monoclinic C2H3CuN4 (space group No. 14) | r2SCAN+rVV10 | cell volume per atom 9.0 Å^3/atom [observed: volume 9.71 Å³/atom (293 K, diffraction)]
tetragonal Ba-In-Ga-Sn compound Ba2In4GaSn3 (space group No. 115) | DFT-r2SCAN | cell volume per atom 30.6 Å^3/atom
LaY2Ni3In3 (space group Amm2) | DFT-r2SCAN | cell volume per atom 20.7 Å^3/atom
K4AuOBr (space group Cmcm) | r2SCAN+rVV10 | cell volume per atom 30.6 Å^3/atom